First-principles data

r²SCAN+rVV10 gives Sc2Zr4O2Se9 (space group C2/m) a volume of 23.4 Å³ per atom.
r²SCAN+rVV10 predicts that K16ZrPb12O4 (space group P-43n) has a volume of 33.3 Å³ per atom.
r²SCAN predicts that Sc2ReC3 (space group P6_3/mmc) has a volume of 11.3 Å³ per atom.
PBE gives Fe3IrN (space group Pm-3m) a volume of 11.2 Å³ per atom.
In experiments on KIO3 (P1), the volume is 17.76 Å³/atom (diffraction). r²SCAN+rVV10 gives potassium iodate (space group Pc) a volume of 17.1 Å³ per atom.
Experiment gives CuRhO2 (R-3m) a volume of 11.71 Å³/atom (diffraction). r²SCAN predicts that delafossite CuRhO2 (space group R-3m) has a volume of 11.7 Å³ per atom.
When CdTe (F-43m) is measured, the volume is 34.01 Å³/atom (diffraction). r²SCAN+rVV10 gives rock-salt CdTe (space group Fm-3m) a volume of 27.6 Å³ per atom.
r²SCAN predicts that LiYRh4 (space group P63mc) has a volume of 16.4 Å³ per atom.
r²SCAN predicts that CsKP3 (space group Fmmm) has a volume of 32.7 Å³ per atom.
r²SCAN gives LuRhSn (space group P-62m) a volume of 20.1 Å³ per atom.
r²SCAN+rVV10 predicts that CaSnSiS4 (space group Pnma) has a volume of 25.0 Å³ per atom.
r²SCAN+rVV10 gives InNb6Se2S6 (space group P-3) a volume of 19.0 Å³ per atom.
r²SCAN+rVV10 gives Ir2Pt2Be5 (space group I4/mmm) a volume of 10.7 Å³ per atom.
PBEsol predicts that ScZr2Ge (space group Cmcm) has a volume of 20.7 Å³ per atom.
r²SCAN+rVV10 gives La3CdN (space group Pm-3m) a volume of 26.7 Å³ per atom.
r²SCAN+rVV10 predicts that BaPb2BrF5 (space group P4/mmm) has a volume of 18.5 Å³ per atom.
r²SCAN gives IrBe3 (space group Fm-3m) a volume of 9.7 Å³ per atom.
Experiment gives NaAlSiO4 (P32) a volume of 13.44 Å³/atom (300 K, diffraction). r²SCAN gives NaAlSiO4 (space group Cc) a volume of 13.0 Å³ per atom.
r²SCAN+rVV10 predicts that CsNa2Au3Bi2 (space group P-3m1) has a volume of 33.8 Å³ per atom.
r²SCAN predicts that YCoSn2 (space group Cmcm) has a volume of 20.8 Å³ per atom.
r²SCAN gives LiGd2S3 (space group C2/c) a volume of 21.2 Å³ per atom.
When YSeF (Pnma) is measured, the volume is 21.28 Å³/atom (diffraction). HSE06 gives yttrium selenide fluoride (space group P-6m2) a volume of 18.2 Å³ per atom.
In experiments on HgBr (I4/mmm), the volume is 30.00 Å³/atom (diffraction). optB86b-vdW gives mercury(I) bromide (space group C2/m) a volume of 31.3 Å³ per atom.
PBE gives Zr4Cu3 (space group P6/mmm) a volume of 18.0 Å³ per atom.
r²SCAN predicts that CdAl2SnP4 (space group I-42m) has a volume of 22.8 Å³ per atom.
In experiments on NaMgPO4 (P212121), the volume is 10.93 Å³/atom (293 K, diffraction). r²SCAN+rVV10 gives sodium magnesium orthophosphate (space group I-4) a volume of 13.5 Å³ per atom.
r²SCAN gives K2Ag3BH4 (space group P3) a volume of 19.4 Å³ per atom.
r²SCAN+rVV10 predicts that Sr2CaMgSn2 (space group P-4m2) has a volume of 32.6 Å³ per atom.
r²SCAN+rVV10 predicts that NaOsAlH6 (space group P312) has a volume of 9.8 Å³ per atom.
r²SCAN+D4 predicts that bromine azide (space group Pmc2_1) has a volume of 25.3 Å³ per atom.
r²SCAN+rVV10 gives Ag2MnHfS4 (space group Pm) a volume of 20.3 Å³ per atom.
r²SCAN predicts that LiCaVO4 (space group Cmcm) has a volume of 12.6 Å³ per atom.